## monoclinic ZrTa₅C₆ (space group P2/m, No. 10), -3% isotropic strain within the (001) plane
DFT-PBEsol results
volume: 10.8 Å³ per atom

## cubic GeRuSi (space group F4̄3m, No. 216)
DFT-PBEsol results
remark: without LO-TO splitting
highest zone-center phonon frequency: 230 cm⁻¹

## orthorhombic PbGe₃O₈ (space group Cmmm, No. 65)
DFT-r2SCAN results
volume: 10.4 Å³ per atom

## trigonal ScGe₂SbTe₅ (space group P3m1, No. 156), +1.2% isotropic strain within the (0001) plane
DFT (LDA) results
remark: doubtful: the gap is so narrow that the bands may be inverted
hole mass (harmonic mean over directions): 0.070 m_e

## monoclinic ordered Hf₀.₅Ti₀.₅NbO₄ (space group Pm, No. 6), P = 8 GPa
DFT-PBEsol results
density of states within about 0.4 eV of the Fermi level: 0.435 states/eV per atom

## Sc4AlGaN6 (space group C2)
DFT-PBE results
lowest optical phonon at the zone centre (negative if imaginary): 138.9 cm⁻¹
mean electronic relative permittivity: 9.245

## Ni4GeSi3 (space group R3)
SevenNet-0 (machine-learned potential) results
remark: without LO-TO splitting
highest zone-center phonon frequency: 344 cm⁻¹

## cubic Pb₂TiMnO₆ (space group Fm3̄m, No. 225)
DFT-PBEsol results
remark: not the ground state
density: 8.844 g/cm³
mean distance to the nearest neighbour: 2.071 Å
lattice constant a: 7.723 Å
mean distance from the Pb site to its 12 nearest neighbours: 2.731 Å

## tetragonal ordered Ga₀.₅Al₀.₅Bi (space group P4̄m2, No. 115), under uniaxial strain of +2% in the [001] direction, other dimensions fixed
DFT-PBE results
mean distance to the nearest neighbour: 2.808 Å
shortest distance from Bi to its first shell of neighbours: 2.807 Å
longest distance from Bi to its first shell of neighbours: 2.812 Å

## cubic TiNF (space group F4̄3m, No. 216), keeping the HfNF lattice
DFT-PBEsol results
mean electronic relative permittivity: 11.50
long-wavelength refractive index (mean over directions): 3.391
birefringence (extraordinary less ordinary index): 0.000

## beta-quartz SiO₂
HSE06@PBE results
computed smallest direct gap: 7.821 eV
observed: SiO2 (P42/mnm): optical gap 8.75 eV (single crystal, 290 K, optical absorption threshold)

## W5Mo3 (space group P2)
AM05 results
density of states within about 0.2 eV of the Fermi level: 0.494 states/eV per atom

## orthorhombic Ta₂O₅ (space group Cmmm, No. 65)
GW (G0W0 from PBE) results
computed band gap: 3.42 eV
observed: Ta2O5 (phase not stated): band gap 3.9 eV

## trigonal LaYO₃ (space group P3m1, No. 156)
DFT-PBE results
computed band gap: 4.09 eV

## hexagonal YCo₅ (space group P6/mmm, No. 191)
rev-vdW-DF2 results
remark: doubtful: it includes the strain energy of another functional's geometry
formation energy: -0.11 eV per atom

## tetragonal BaMnSb₂ (space group I4/mmm, No. 139), +1% biaxial strain parallel to (001), zero out-of-plane strain
DFT-PBE results
mean distance to the nearest neighbour: 3.068 Å
shortest distance from Sb to its first shell of neighbours: 2.746 Å
longest distance from Sb to its first shell of neighbours: 3.185 Å

## Hf3Si3N8 (space group R3)
AM05 results
mean electron effective mass: 0.98 electron masses

## antiperovskite Sc3InC (space group Pm-3m)
DFT-PBEsol results
density: 4.750 g/cm³
mean distance to the nearest neighbour: 2.440 Å
lattice constant a: 4.506 Å
mean distance from the C site to its 6 nearest neighbours: 2.253 Å
observed: a = 4.54 Å (powder)

## orthorhombic SrHfCu₈Ge₂ (space group Cmmm, No. 65), -0.8% isotropic strain within the (010) plane
DFT-PBEsol results
remark: doubtful
energy relative to the unstrained cell: 1.366 meV/atom

## CsCl-type RuSi, ε_[110] = -3%, uniaxial
DFT-r2SCAN results
remark: without LO-TO splitting
highest zone-center phonon frequency: 303 cm⁻¹

## monoclinic ordered Hf₀.₅Ti₀.₅F₄ (space group P2, No. 3)
DFT (LDA) results
computed smallest direct gap: 4.687 eV

## rhombohedral ordered YSc₀.₅In₀.₅N₂ (space group R3m, No. 160), -2.4% isotropic strain within the (0001) plane
SevenNet-l3i5 (machine-learned potential) results
volume: 13.1 Å³ per atom

## rhombohedral GaAlNAs (space group R3m, No. 160)
PET-OMAD-S (machine-learned potential) results
volume: 16.5 Å³ per atom

## cubic SiC₇ (space group P4̄3m, No. 215)
DFT-HSE06 results
computed smallest direct gap: 4.405 eV